DFT results

PBE+D3(BJ) predicts that orthorhombic NbMo2WS8 (Imm2, #44) (remark: doubtful) has a density of states N(E) averaged over approximately EF ± 0.4 eV of 0.230 states/eV per atom.
DFT-PBE predicts that cubic palladium monogermanide (PdGe) (P213, #198) has a computed VBM–CBM gap of 0.00 eV.
DFT (r2SCAN) predicts that palladium (Pd) has a volume per atom of 15.0 Å³/atom. In experiments on it, the volume is 14.75 Å³/atom (diffraction).
PET-OMat-S (machine-learned potential) gives trigonal Ga3P2As (P3m1, #156) (uniaxial [0001] strain of +0.75%) (remark: without LO-TO splitting) a maximum zone-center phonon frequency (no LO-TO splitting) of 350 cm⁻¹.
PET-OMat-S (machine-learned potential) predicts that Mn6AgAlC2 (P4/mmm) has a lowest ω_opt(Γ) (< 0 if imaginary) of 111.4 cm⁻¹.
PET-OMat-S (machine-learned potential) predicts that tetragonal TlInClBr (P4mm, #99) (uniaxial [001] strain of +2%) has a volume per atom of 32.2 Å³/atom.
DFT (LDA) gives BiSbTe3 (R3m) (-0.75% biaxial strain in the (0001) plane) (remark: doubtful: the gap is so narrow that the bands may be crossed or inverted) a computed direct band gap of 0.067 eV.
revTPSS predicts that cubic Pb2HfTaO6 (Fm-3m, #225) has a computed VBM–CBM gap of 0.00 eV.
PET-OMat-S (machine-learned potential) predicts that Li2VS2 (P-4m2) has a Hill shear modulus of 15.26 GPa, an isotropic Young's modulus in the Voigt–Reuss–Hill (VRH) scheme of 39.97 GPa, an elastic stiffness c11 of 56.25 GPa, an elastic stiffness c12 of 34.78 GPa, an elastic stiffness c13 of 22.18 GPa and an elastic stiffness c33 of 47.86 GPa.
PET-MAD-S 1.6 (machine-learned potential) gives 14H-silicon carbide a volume per atom of 10.4 Å³/atom. In the lab, it shows a volume of 10.35 Å³/atom (diffraction).
PBE0@PBE gives 6H-zinc sulphide (P63mc configuration 2 prior to optimization) a computed direct band gap of 3.930 eV. Experimentally, ZnS (P63mc) has a band gap of 3.84 eV (6H).
r2SCAN+rVV10 predicts that trigonal WSnS4 (P3m1, #156) has a volume per atom of 20.7 Å³/atom.